Ca4AsTe2Cl (space group I4/mmm) by LDA (VWN) → theoretical smallest direct gap 1.466 eV
MgCdGa4O8 (space group F-43m), on the lattice of MgCdIn4O8 by HISS → theoretical smallest direct gap 3.655 eV
YTaO4 (space group I-4m2) by SCAN+rVV10 → theoretical smallest direct gap 3.513 eV [experiment: YTaO4 (C2/c): band gap = 5.0 eV (transmittance)]
Ga2Te3 (space group I41md) by r²SCAN → theoretical smallest direct gap 1.442 eV
RbAuSe (space group Cmcm), on the lattice of CsAuSe by HSE06@PBE → theoretical smallest direct gap 2.762 eV
Sc2AlN3 (space group Immm), at 5 GPa by evGW@r2SCAN → theoretical smallest direct gap 3.199 eV
Pb4AsI5 (space group C2/m) by HSE → theoretical smallest direct gap 1.274 eV
BiGaO3 (space group Cm) by DFT-LDA → theoretical smallest direct gap 3.032 eV
Pb6CdSTe6 (space group R3m), +1.5% biaxial strain in the (0001) plane by DFT-LDA → theoretical smallest direct gap 0.522 eV
CaZrHf2O7 (space group C2), +2% biaxial strain in the (001) plane by GGA-PBEsol → theoretical smallest direct gap 4.557 eV
In2Ga2P3Sb (space group Amm2) by HSE → theoretical smallest direct gap 0.276 eV, shear modulus (Hill average) 38.31 GPa, Young's modulus (Hill average) 96.58 GPa, Poisson's ratio (Hill average) 0.260, Vickers hardness (empirical estimate) 5.785 GPa, longitudinal speed of sound in a polycrystal 4.942 km/s
GaBP2 (space group P3m1), +1.6% biaxial strain in the (10-10) plane by sX-LDA → theoretical smallest direct gap 1.295 eV